Calculated properties

| formula | space group | case | method | remark | result | measured |
|---|---|---|---|---|---|---|
| Hf3RhCo2 | P4/mmm | - | DFT (r2SCAN) | - | E_f -0.58 eV per atom | - |
| Hf2CN | I41/amd, #141 | sulfur substituting for nitrogen (S(N)), 1 out of 8 | r2SCAN+D3(BJ) | doubtful: it includes the strain energy of another functional's geometry | substitution energy 2.26 eV | - |
| tantalum vanadium boride TaVB4 | P6/mmm, #191 | (11-20) surface plane, t_film = 4.6 Å | r2SCAN+D3(BJ)-ATM+SOC | - | work function Φ 5.29 eV | - |
| hafnium zirconium titanium telluride HfZr2TiTe8 | P2/m, #10 | antimony substituting for tellurium (Sb(Te)) (next to 1 Ti and 2 Zr), 1 out of 16 | r2SCAN+D3(BJ) | - | electronic DOS in a window of about ±0.4 eV centered on the Fermi energy 0.293 states/eV per atom | - |
| Ti4CrCN4 | C2/m | neutral N vacancy (next to 2 Cr and 4 Ti), 30-atom cell, from the pure elements | DFT-PBEsol | not the ground state | formation enthalpy 2.05 eV | - |
| Pt-Pd compound Pt5Pd3 | R-3m, #166 | - | HISS | - | electronic DOS in a window of about ±0.4 eV centered on the Fermi energy 1.097 states/eV per atom | - |
| tantalum tungsten molybdenum phosphide TaWMoP3 | P-6m2, #187 | chromium substituting for molybdenum (Cr(Mo)), 1 out of 6 | DFT (r2SCAN) | - | a 3.250 Å; lattice constant c 19.35 Å; avg. dopant–NN distance (6 neighbors) 2.393 Å; volumetric strain based on volume per atom -0.736 % | - |
| Mn-Fe-Al compound MnFeAl12 | Amm2, #38 | neutral aluminum-site vacancy (V(Al)) (next to 9 Al, 1 Fe and 1 Mn), 28 atoms per supercell, pure elements as reference | DFT-PBEsol | - | formation enthalpy 1.54 eV | - |
| tetragonal SrTiO3 | I4/mcm, #140 | - | DFT-PBEsol | - | a 5.487 Å; lattice constant c 7.809 Å | a = 5.511, c = 7.796 Å (diffraction) |
| Ca-Ni-Pd-Ga compound CaNiPd3Ga6 | P-6m2, #187 | - | PET-OMat-S (machine-learned potential) | - | bulk modulus K 97 GPa | - |
| Sc4CSe2S | I-4m2 | - | PET-OMat-S (machine-learned potential) | - | maximum phonon frequency at Γ (simulation cell) 537.7 cm^-1 | - |
| thortveitite-type In2Si2O7 | - | cobalt substituting for indium (Co(In)), 1 out of 6 | hybrid DFT (HSE06) | - | substitution energy 1.60 eV | - |
| In4PAsBi2 | Amm2 | - | PBEsol+D3 | - | atomic volume 31.9 Å^3/atom | - |
| Pt4Ag | C2/m | - | HISS | - | computed band gap Eg 0.00 eV | - |
| Mg4HfSnO8 | F-43m | Bi substituting for Sn, 1 in 4 | HISS | - | computed HOMO-LUMO energy gap ΔEHL 1.830 eV; total magnetic moment per cell 1 μB; maximum site-projected spin moment 0.193 μB | - |
| Rh-Sn compound Rh8Sn | I4/mmm, #139 | (100) surface plane, t_film = 8.1 Å | DFT (r2SCAN) | - | γ_surf 2.36 J/m^2 | - |
| W2Mo3S9Se | Cm, #8 | 2D sheet, 2 monolayers | rVV10 | - | hole eff. mass (directional harmonic avg.) 1.000 m_e | - |
| In5N2PAs2(100) surface | Imm2, #44 | t_film = 5.9 Å | DFT (r2SCAN) | - | electron affinity (EA) 4.34 eV | - |
| Sr-Pt-Ga compound SrPtGa3 | Cmcm, #63 | (100) surface plane, t_film = 12.6 Å | hybrid DFT (HSE06) | - | computed band gap Eg 0.00 eV | - |
| Ca-Y-Zn compound CaYZn4 | Immm, #71 | - | hybrid DFT (HSE06) | doubtful: it includes the strain energy of another functional's geometry | E_f -0.32 eV per atom | - |
| Pd-Ni compound PdNi5 | P-62m, #189 | (10-10) surface plane, t_film = 11.3 Å | SevenNet-0 (machine-learned potential) | - | γ_surf 2.03 J/m^2 | - |
| sodium gold telluride NaAuTe | P63/mmc, #194 | lead substituting for gold (Pb(Au)), 1 out of 8 | DFT-PBEsol | doubtful | substitution energy 1.08 eV | - |
| Ta-Pt compound TaPt2 | Immm, #71 | - | DFT-PBEsol | - | lowest optical-branch frequency at the BZ center (negative for an imaginary mode) 109.4 cm^-1 | - |
| lanthanum manganese platinum silicide La2MnPt4Si3 | P-4m2, #115 | neutral lanthanum-site vacancy (V(La)), calculated in a cell of 30 atoms | DFT-PBEsol | not the ground state | mean outward relaxation of the nearest neighbours around the defect -0.026 Å; maximum atomic displacement in the host lattice 0.125 Å | - |
| barium iridium arsenide BaIr2As2 | I4/mmm, #139 | - | HSEsol | - | computed band gap Eg 0.00 eV | - |
| indium sulfide InS | Pnnm, #58 | iridium substituting for sulfur (Ir(S)), 1 out of 16 | vdW-DF | doubtful: it includes the strain energy of another functional's geometry | substitution energy 3.65 eV | - |
| BiSbTe3 | P21/m | sheet, 1 layer | HSE06@PBE | - | computed direct gap Eg,dir 1.413 eV | - |
| YIr2O6 | P-31m | - | DFT-PBEsol | not the ground state; without LO-TO splitting | maximum zone-center phonon frequency (no LO-TO splitting) 669 cm^-1 | - |
| Ti-Fe compound Ti4Fe | I4/m, #87 | (100) surface plane, t_film = 14.1 Å | OFR2 | - | work function Φ 3.71 eV | - |
| zirconium titanium nitride Zr2Ti3N5 | Immm, #71 | (010) surface plane, t_film = 4.4 Å | HISS | - | work function Φ 2.44 eV | - |
| Ta6Nb6PdPt3 | R3 | - | MACE-MPA-0 (machine-learned potential) | - | E_f -0.35 eV per atom | - |
| Co3Ag3Cu | R3m | - | DFT-PBEsol | - | E_f 0.30 eV per atom | - |